With PET-OMat-S (machine-learned potential), we obtain for ordered PbS₀.₅Se₀.₅ in R3m, #160 (remark: doubtful: it relaxed to a cell whose proportions differ from the given one's by over 8%) an atomic volume of 37.4 Å^3/atom.
Calculations on cubic SrSnO₃ (+1% strain applied along the [111] axis) with rigid-ion Morse (force field) yield an atomic volume of 13.5 Å^3/atom. As measured, unstrained SrSnO3 (Pnma) has a volume of 13.07 Å³/atom (diffraction).
With DFT (PBEsol), we obtain for ordered CdIn₀.₅Al₁.₅O₄ in Cm, #8 an atomic volume of 11.4 Å^3/atom.
Calculations on BaPbTi₂O₆ in Amm2, #38 (-0.8% strain applied along the [001] axis) with DFT (PBEsol) yield an atomic volume of 12.5 Å^3/atom.